{"formula": "galenobismutite (PbBi2S4)", "xc": "vdW-DF-cx", "elastic constant C33 [GPa]": 89.6, "elastic constant C44 [GPa]": 39.1, "elastic constant C66 [GPa]": 27.8}
{"formula": "CdSiP2", "sg": "I-42d", "xc": "r²SCAN0", "elastic constant C33 [GPa]": 117, "elastic constant C44 [GPa]": 61.6, "elastic constant C66 [GPa]": 57.7}
{"formula": "szomolnokite (FeSO4·H2O)", "sg": "#15", "xc": "HSE06+D3", "remark": "D3 may have made this false", "elastic constant C33 [GPa]": 72.2, "elastic constant C44 [GPa]": 26.7, "elastic constant C66 [GPa]": 29.7}
{"formula": "filled skutterudite CeFe4P12", "sg": "#204", "xc": "LDA", "elastic constant C33 [GPa]": 402, "elastic constant C44 [GPa]": 140, "elastic constant C66 [GPa]": 140}
{"formula": "CaZn2", "sg": "#74", "xc": "revPBE+D3", "elastic constant C33 [GPa]": 76.8, "elastic constant C44 [GPa]": 24.0, "elastic constant C66 [GPa]": 19.9}
{"formula": "EuO", "sg": "Fm-3m", "lab value": "C44 = 54.2 GPa (78 K)", "xc": "HSE06+D3", "elastic constant C33 [GPa]": 216, "elastic constant C44 [GPa]": 55.4, "elastic constant C66 [GPa]": 55.4}
{"formula": "rock-salt ferrous oxide", "lab value": "C44 = 46 GPa (wüstite, single crystal)", "xc": "r²SCAN+U", "elastic constant C33 [GPa]": 275, "elastic constant C44 [GPa]": 81.9, "elastic constant C66 [GPa]": 46.8}
{"formula": "Ca(OH)2", "sg": "P-3m1", "lab value": "C33 = 35.4 GPa (single crystal, Brillouin scattering), C44 = 12 GPa (single crystal, Brillouin scattering), C66 = 35 GPa (portlandite, single crystal, Brillouin spectroscopy)", "xc": "BLYP", "elastic constant C33 [GPa]": 16.2, "elastic constant C44 [GPa]": 5.0, "elastic constant C66 [GPa]": 32.5}
{"formula": "α-beryllium hydride", "xc": "rVV10", "elastic constant C33 [GPa]": 90.3, "elastic constant C44 [GPa]": 30.7, "elastic constant C66 [GPa]": 22.8}
{"formula": "BaB6 (barium hexaboride)", "sg": "#221", "xc": "vdW-DF3-opt2", "elastic constant C33 [GPa]": 396, "elastic constant C44 [GPa]": 109, "elastic constant C66 [GPa]": 109}
{"formula": "hafnium tin carbide MAX phase", "xc": "revPBE+D3", "elastic constant C33 [GPa]": 265, "elastic constant C44 [GPa]": 112, "elastic constant C66 [GPa]": 101}
{"formula": "rutile-type cobalt fluoride", "xc": "revPBE+D3", "remark": "D3 may have made this false", "elastic constant C33 [GPa]": 175, "elastic constant C44 [GPa]": 33.2, "elastic constant C66 [GPa]": 79.8}
{"formula": "NbSe3", "sg": "P21/m", "xc": "OFR2", "elastic constant C33 [GPa]": 90.1, "elastic constant C44 [GPa]": 32.5, "elastic constant C66 [GPa]": 13.6}
{"formula": "α-zirconium", "sg": "#194", "lab value": "C33 = 164.8 GPa (hcp, single crystal, 298 K), C44 = 32 GPa (single crystal, ultrasonic), C66 = 43.2 GPa (α, single crystal, 73 K)", "xc": "GGA-PBEsol", "elastic constant C33 [GPa]": 172, "elastic constant C44 [GPa]": 21.8, "elastic constant C66 [GPa]": 41.8}
{"formula": "cubic perovskite BZO", "xc": "r²SCANh", "elastic constant C33 [GPa]": 327, "elastic constant C44 [GPa]": 93.8, "elastic constant C66 [GPa]": 93.8}
{"formula": "BaSO4 (barium sulfate)", "sg": "#62", "xc": "r²SCAN0", "elastic constant C33 [GPa]": 114, "elastic constant C44 [GPa]": 7.5, "elastic constant C66 [GPa]": 26.0}
{"formula": "spinel nickel chromite", "sg": "#227", "lab value": "C44 = 83.5 GPa (spinel)", "xc": "LDA", "elastic constant C33 [GPa]": 264, "elastic constant C44 [GPa]": 51.4, "elastic constant C66 [GPa]": 51.4}
{"formula": "calcite CaCO3", "sg": "R-3c", "lab value": "C33 = 84.3 GPa (calcite, single crystal), C44 = 33.5 GPa (calcite), C66 = 43.3 GPa (calcite, single crystal)", "xc": "MS2", "elastic constant C33 [GPa]": 86.3, "elastic constant C44 [GPa]": 34.7, "elastic constant C66 [GPa]": 47.6}
{"formula": "PbHfO3", "sg": "Pbam", "xc": "GGA-PBEsol", "elastic constant C33 [GPa]": 256, "elastic constant C44 [GPa]": 71.9, "elastic constant C66 [GPa]": 84.1}
{"formula": "Tl (thallium metal)", "sg": "#194", "lab value": "C33 = 54.9 GPa (hexagonal, single crystal, 298 K), C44 = 7.26 GPa (single crystal, 300 K), C66 = 2.7 GPa (hcp, 300 K)", "xc": "optB86b-vdW", "elastic constant C33 [GPa]": 55.5, "elastic constant C44 [GPa]": 8.3, "elastic constant C66 [GPa]": 4.3}
{"formula": "rock-salt LiBr", "sg": "Fm-3m", "lab value": "C44 = 19.1 GPa (single crystal, 298 K)", "xc": "r²SCAN0", "elastic constant C33 [GPa]": 48.6, "elastic constant C44 [GPa]": 21.7, "elastic constant C66 [GPa]": 21.7}
{"formula": "Be3Mn4Si3O12S", "sg": "#218", "xc": "r²SCAN+U", "elastic constant C33 [GPa]": 171, "elastic constant C44 [GPa]": 55.0, "elastic constant C66 [GPa]": 55.0}
{"formula": "KNbO3", "sg": "Pm-3m", "lab value": "C44 = 90 GPa (cubic, high-temperature cubic phase)", "xc": "PBE+D3", "elastic constant C33 [GPa]": 402, "elastic constant C44 [GPa]": 93.9, "elastic constant C66 [GPa]": 93.9}
{"formula": "AlO(OH) (aluminium oxyhydroxide)", "sg": "#31", "xc": "vdW-DF-cx", "elastic constant C33 [GPa]": 363, "elastic constant C44 [GPa]": 177, "elastic constant C66 [GPa]": 129}
{"formula": "Bi2Ge3O9", "sg": "#176", "xc": "revTPSS", "elastic constant C33 [GPa]": 71.0, "elastic constant C44 [GPa]": 25.2, "elastic constant C66 [GPa]": 42.0}
{"formula": "LiLuF4 (LLF)", "sg": "#88", "xc": "r²SCAN+D3", "elastic constant C33 [GPa]": 187, "elastic constant C44 [GPa]": 43.2, "elastic constant C66 [GPa]": 21.5}
{"formula": "FeCr2O4", "sg": "Fd-3m", "lab value": "C44 = 116.7 GPa (chromite, single crystal, 298 K)", "xc": "GGA-PBE", "elastic constant C33 [GPa]": 238, "elastic constant C44 [GPa]": 72.8, "elastic constant C66 [GPa]": 72.8}
{"formula": "cubic perovskite STO", "lab value": "C44 = 123 GPa (cubic, single crystal)", "xc": "revPBE", "elastic constant C33 [GPa]": 292, "elastic constant C44 [GPa]": 107, "elastic constant C66 [GPa]": 107}
{"formula": "chalcopyrite copper gallium disulfide", "xc": "B3LYP", "elastic constant C33 [GPa]": 103, "elastic constant C44 [GPa]": 51.3, "elastic constant C66 [GPa]": 50.0}
{"formula": "diopside (calcium magnesium metasilicate)", "sg": "#15", "xc": "GGA-PBEsol", "elastic constant C33 [GPa]": 258, "elastic constant C44 [GPa]": 75.3, "elastic constant C66 [GPa]": 70.4}
{"formula": "Zr2InC MAX phase", "sg": "#194", "xc": "LDA", "elastic constant C33 [GPa]": 244, "elastic constant C44 [GPa]": 81.2, "elastic constant C66 [GPa]": 102}
{"formula": "SmAlO3", "sg": "Pnma", "xc": "RPBE", "elastic constant C33 [GPa]": 341, "elastic constant C44 [GPa]": 127, "elastic constant C66 [GPa]": 138}